Simulation summary

* Zr₂TiMoN₄ in P2/m: DFT-PBEsol volume 10.7 Å3/atom
* RuBi₂ in Pnnm: vdW-DF3-opt1 volume 23.8 Å3/atom
* GdVO4 in P4/nbm: DFT-PBEsol volume 11.8 Å3/atom; vs lab value: GdVO4 (I41/amd): volume = 13.86 Å³/atom (293 K, diffraction)
* TiCoPtAl in F4̄3m: EAM (force field) volume 14.8 Å3/atom
* brannerite-type ZnV₂O₆ in C2/m: DFT-PBEsol volume 10.9 Å3/atom; vs lab value: ZnV2O6 (C2): volume = 11.07 Å³/atom (diffraction)
* Gd₃NbO₇ in C222₁, P = 5 GPa: DFT-PBEsol volume 13.1 Å3/atom
* HgGaAlSe₃Te in P1: DFT-PBEsol volume 27.0 Å3/atom
* Sr₄AuIn₃ in Pmm2: DFT-r2SCAN volume 34.1 Å3/atom
* Ti₅ZnGa₂ in I4/mmm: PET-OMAD-S (machine-learned potential) volume 15.3 Å3/atom
* ordered Hg₀.₅Mg₀.₅S in R3m: vdW-DF volume 26.1 Å3/atom
* Ta₃Cr₂ in I4/mmm, +1.2% biaxial strain parallel to (001): DFT-PBEsol volume 15.2 Å3/atom
* ZnAl₂SnO₆ in R3, R3-type order, 77% pairs of dissimilar atoms: DFT-PBEsol volume 9.9 Å3/atom
* In₆AlGaSb₈ in Amm2: DFT-PBEsol volume 33.1 Å3/atom
* TlCrO₂Cl₂ in Pmm2, ferromagnetic (100) planes stacked antiferromagnetically: r2SCAN+rVV10 volume 18.1 Å3/atom
* In₃AlGa₂P₃Sb₃ in P31c: DFT-PBEsol volume 27.0 Å3/atom
* Nb2TaAl in P4/mmm: DFT-PBEsol volume 17.0 Å3/atom
* V₂Pt₃S₅Se₅ in P3m1: r2SCAN+D3(BJ) volume 19.7 Å3/atom
* B2 NiMn in Pm3̄m, +1% biaxial strain parallel to (001): DFT (LDA) volume 11.3 Å3/atom; vs lab value: unstrained NiMn (Pm-3m): volume = 13.23 Å³/atom (diffraction)
* NbOI₃ in C2: rev-vdW-DF2 volume 30.9 Å3/atom
* Co₂AlGa₂ in P3̄m1: MS0 volume 13.1 Å3/atom
* Y₃ScO₆ in R3: CHGNet 0.3.0 (machine-learned potential) volume 14.1 Å3/atom
* NaRhF₆ in R3̄: SevenNet-l3i5 (machine-learned potential) volume 15.6 Å3/atom
* C₁₈H₄Cl₄As₄S₄ in P1̄, uniaxially strained by -3% along [001]: r2SCAN+D4 volume 16.0 Å3/atom
* CoNi₃Sn₂ in P3̄m1, -2.4% biaxial strain parallel to (0001): DFT-r2SCAN volume 13.0 Å3/atom